Calculated properties

crystal & symmetry & case & theory & remark & result & experiment \\
\hline
rock-salt ZrN & Fm-3m & - & revPBE & - & c44 119.5 GPa; ν_VRH 0.246; speed of sound (longitudinal, polycrystalline) 7.841 km/s; polycrystalline shear wave velocity 4.548 km/s; Debye temperature from elastic constants 651.7 K & C44 138 GPa (295 K, neutron scattering), Poisson's ratio 0.22 (sound velocity), Debye temperature 515 K (B1, calorimetric, computed per mole of metal atoms only, low-temperature specific heat) \\
rhombohedral Li3Hf2Ir3B & R3m & - & PET-OMat-S (machine-learned potential) & - & c44 45.56 GPa & - \\
KSn2AsBr2 & P-6m2 & - & PBEsol & - & c44 18.75 GPa; ν_VRH 0.318; speed of sound (longitudinal, polycrystalline) 3.196 km/s; polycrystalline shear wave velocity 1.652 km/s; Debye temperature from elastic constants 177.5 K & - \\
wurtzite indium monoarsenide & - & - & PET-OMAD-S+D3(BJ) (machine-learned potential) & - & c44 20.88 GPa; ν_VRH 0.321; Vickers hardness (empirical model) 3.603 GPa; speed of sound (longitudinal, polycrystalline) 3.961 km/s; polycrystalline shear wave velocity 2.036 km/s; Debye temperature from elastic constants 225.2 K & InAs (F-43m): Poisson's ratio 0.282 (isotropic average of measured elastic constants), microindentation hardness 380 kgf/mm², longitudinal speed of sound 4.28 km/s, transverse speed of sound 2.35 km/s; InAs (sphalerite, F-43m): Debye temperature 249 K (0 K) \\
tetragonal SnGeS2 & P4/mmm & - & PBE & doubtful & c44 25.43 GPa; ν_VRH 0.232; speed of sound (longitudinal, polycrystalline) 4.829 km/s; polycrystalline shear wave velocity 2.854 km/s; Debye temperature from elastic constants 331.4 K & - \\
cubic LiAg2Al & Fm-3m & - & PBEsol & - & c44 63.53 GPa; isotropically averaged Drude plasma energy 8.422 eV; ⟨ρλ⟩ (orientational average) 8.648 10⁻¹⁶ Ω m²; ν_VRH 0.310; speed of sound (longitudinal, polycrystalline) 4.466 km/s; polycrystalline shear wave velocity 2.344 km/s & - \\
trigonal TiSiC2 & P3m1 & - & MACE-MPA-0 (machine-learned potential) & - & c44 51.50 GPa; ν_VRH 0.317; speed of sound (longitudinal, polycrystalline) 8.876 km/s; polycrystalline shear wave velocity 4.591 km/s; Debye temperature from elastic constants 669.4 K & - \\
SrAl2SnO6 & P4/mmm & - & MACE-MPA-0 (machine-learned potential) & - & c44 34.93 GPa; ν_VRH 0.361; speed of sound (longitudinal, polycrystalline) 6.538 km/s; polycrystalline shear wave velocity 3.047 km/s; Debye temperature from elastic constants 461.4 K & - \\
AsSbSeTe2 & R3m & - & MACE-MPA-0+D3(BJ) (machine-learned potential) & - & c44 21.19 GPa; ν_VRH 0.243; speed of sound (longitudinal, polycrystalline) 2.707 km/s; polycrystalline shear wave velocity 1.577 km/s; Debye temperature from elastic constants 171.8 K & - \\
hexagonal-diamond Ge & P63/mmc & started as lonsdaleite & PET-MAD-S 1.6 (machine-learned potential) & - & c44 30.93 GPa; energy difference ΔE with respect to the P63/mmc phase 9.50 meV atom⁻¹; ν_VRH 0.237; Vickers hardness (empirical model) 5.738 GPa; speed of sound (longitudinal, polycrystalline) 4.589 km/s; polycrystalline shear wave velocity 2.694 km/s & Ge (Fd-3m): Poisson's ratio 0.28, microindentation hardness 800 kgf/mm², or 7.85 GPa (single crystal), longitudinal speed of sound 5.18 km/s (293 K), transverse speed of sound 3.1 km/s (293 K) \\
L12 Ni3Fe & Pm-3m & - & PBEsol & - & c44 145.4 GPa; maximum atom-resolved spin moment 2.828 μ_B & C44 123 GPa (rectangular parallelepiped resonance), ordered moment 2.75 μB (for Fe, neutron diffraction) \\
rhombohedral GaAlP2 & R3m & - & GFN1-xTB (tight binding) & - & c44 33.82 GPa; ν_VRH 0.266; Vickers hardness (empirical model) 5.763 GPa; speed of sound (longitudinal, polycrystalline) 6.312 km/s; polycrystalline shear wave velocity 3.563 km/s; Debye temperature from elastic constants 421.7 K & - \\
YScIn2N4 & R-3m & - & MACE-MPA-0 (machine-learned potential) & - & c44 64.97 GPa; ν_VRH 0.265; speed of sound (longitudinal, polycrystalline) 5.953 km/s; polycrystalline shear wave velocity 3.366 km/s; Debye temperature from elastic constants 473.3 K & - \\
trigonal CoMnNi & P3m1 & - & SevenNet-0 (machine-learned potential) & - & c44 67.52 GPa; ν_VRH 0.338; speed of sound (longitudinal, polycrystalline) 6.022 km/s; polycrystalline shear wave velocity 2.979 km/s; Debye temperature from elastic constants 449.9 K & - \\
hexagonal Ni3TlTe3 & P63/m & - & SevenNet-l3i5 (machine-learned potential) & - & c44 7.53 GPa; ν_VRH 0.384; speed of sound (longitudinal, polycrystalline) 2.372 km/s; polycrystalline shear wave velocity 1.028 km/s; Debye temperature from elastic constants 121.2 K & - \\
cubic stannic sulfide (SnS2) & Fd-3m & - & PBEsol & - & c44 34.67 GPa; ν_VRH 0.230; speed of sound (longitudinal, polycrystalline) 4.205 km/s; polycrystalline shear wave velocity 2.490 km/s; Debye temperature from elastic constants 288.2 K & - \\
tetragonal La2TiFeO6 & P4/mmm & - & SevenNet-l3i5 (machine-learned potential) & - & c44 49.40 GPa & - \\
tetragonal Cs2AuBiBr6 & P4/mmm & - & SevenNet-l3i5 (machine-learned potential) & - & c44 4.68 GPa & - \\
tetragonal Ba2ZnH6 & I4/mmm & - & PET-MAD-S 1.6 (machine-learned potential) & - & c44 37.53 GPa; ν_VRH 0.181; speed of sound (longitudinal, polycrystalline) 4.050 km/s; polycrystalline shear wave velocity 2.528 km/s; Debye temperature from elastic constants 347.8 K & - \\
CsCl-type LaHg & Pm-3m & - & PBEsol & - & c44 26.87 GPa; ν_VRH 0.367; speed of sound (longitudinal, polycrystalline) 2.840 km/s; polycrystalline shear wave velocity 1.300 km/s; Debye temperature from elastic constants 142.9 K & - \\
HfAlC2 & P4/mmm & - & PET-OMat-S (machine-learned potential) & - & c44 106.2 GPa; ν_VRH 0.248; speed of sound (longitudinal, polycrystalline) 6.583 km/s; polycrystalline shear wave velocity 3.811 km/s; Debye temperature from elastic constants 558.6 K & - \\
NiAs-type PtSb & P63/mmc & - & MACE-MPA-0 (machine-learned potential) & - & c44 23.54 GPa; ν_VRH 0.382; speed of sound (longitudinal, polycrystalline) 3.631 km/s; polycrystalline shear wave velocity 1.589 km/s; Debye temperature from elastic constants 192.2 K & - \\
MgAg2Cd & Fm-3m & - & PBE & - & c44 48.57 GPa; ν_VRH 0.366 & - \\
rhombohedral In4NPAs2 & R3m & - & PET-OMat-S (machine-learned potential) & - & c44 24.14 GPa; ν_VRH 0.302; Vickers hardness (empirical model) 3.988 GPa; speed of sound (longitudinal, polycrystalline) 4.163 km/s; polycrystalline shear wave velocity 2.216 km/s; Debye temperature from elastic constants 251.3 K & - \\